Simulation summary

| crystal | space group | measured | theory | theoretical energy band gap [eV] |
|---|---|---|---|---|
| tetragonal As4CdGeIn2 | I-4, tetragonal | - | r²SCAN+rVV10 | 0.00 |
| Li2ZnSnSe4 | Pc | band gap 2.0 eV (powder, diffuse reflectance) | DD-r²SCANH with spin-orbit coupling | 3.01 |